Simulation summary

Compound; Space group; Case; Functional; Remark; Result; experiment
Pt5GeSb; P4/mmm; -; r²SCAN; -; formation energy -0.28 eV/atom; -
NiCuS4; #14; -; r²SCAN; -; formation energy -0.31 eV/atom; -
Ga6VTi; #123; -; r2SCAN+rVV10; -; "ρ 7.28 g/cc; decomposition energy (negative if stable) 31 meV/atom; cohesive energy per atom 3.82 eV/atom; density of states at the Fermi energy 0.25 per eV per atom"; -
Cu2GeO3; #176; -; r²SCAN; -; mean atomic volume 13.8 Å3/atom; -
Au3Pt13Zr4; #164; -; GGA-PBEsol; -; "shear modulus μ 89 GPa; elastic modulus 238 GPa"; -
Pb5Hg7Ag2Nb2S4; #6; -; r²SCAN; -; "ρ 10.04 g/cc; decomposition energy (negative if stable) 65 meV/atom; cohesive energy per atom 2.74 eV/atom; density of states at the Fermi energy 0.38 per eV per atom"; -
Ge7Si9; P1; -; HSE; -; computed VBM–CBM gap 1.06 eV; -
GeSi9; #160; -; DD-r2SCANH with spin-orbit coupling; -; DD-r²SCANH direct–fundamental gap difference Eg,dir − Eg 1.20 eV; -
AuPd2Zr6(001) surface; #139; -; r²SCAN; -; γ_surf 1.53 J/m^2; -
Tc2Pb5O12; #15; -; r²SCAN; -; "Wulff-shape surface energy Σγ_hkl A_hkl/ΣA_hkl 0.19 J/m^2; percentage area of the main crystallographic form in the equilibrium habit 62 %; equilibrium morphology flatness 1.6; elongation of the equilibrium crystal habit 1.36; formation energy ΔEf for a 5 nm crystallite -1.380 eV/atom"; -
AlIn4N5; #4; neutral V_{N} defect; r2SCAN with the RPA's correction; -; N vacancy formation energy with RPA correction 1.11 eV; -
Li3ScAl2C3; Imm2; -; r²SCAN; -; formation energy -0.20 eV/atom; -
Cu3As; P63/mmc; -; rev-vdW-DF2; -; formation energy 0.12 eV/atom; Cu3As (phase not stated): formation enthalpy -2.8 kcal/mol (298 K)
germanium monoarsenide; #15; -; r2SCANh; -; computed VBM–CBM gap 1.80 eV; GeAs (monoclinic layered, C2/m): band gap 0.8 eV (single crystal, 77 K, scanning tunnelling spectroscopy)
Bi8Pd3Rh(10-11) surface; #148; -; r2SCAN+rVV10; perhaps lowered by a distortion; γ_surf 0.75 J/m^2; -
BaHSi2B2O8F; #1; -; r²SCAN; -; "ρ 3.78 g/cc; decomposition energy (negative if stable) 135 meV/atom; cohesive energy per atom 6.01 eV/atom"; -
lanthanum oxycyanamide(10-11) surface; #164; -; r2SCAN+rVV10; -; "ionization energy (IE) calculated with a semilocal XC functional 5.42 eV; electron affinity at the semilocal level 1.36 eV"; -
ε-iron monosilicide; -; elements: metals; r²SCAN; -; minimum site-exchange energy of two unlike atoms 2.29 eV; -
Nb7TiN12; #6; -; r²SCAN; -; bulk elastic modulus 319 GPa; -
AlRuFeTa(331) surface; #216; no spin; r²SCAN; may be polar; γ_surf 3.39 J/m^2; -
Ru3B(0001) surface; #164; sites: 2; RPA, on RPBE's structures; -; ΔE_ads of CO at the RPA level -1.68 eV; -
Nb2O; #162; -; r²SCAN; -; magnetic moment 0.00 μB per atom; -
CoSrGe2; #63; -; r²SCAN; -; magnetic moment 0.00 μB per atom; -
Pd2Ti5C4; #166; -; r²SCAN; -; bulk elastic modulus 205 GPa; -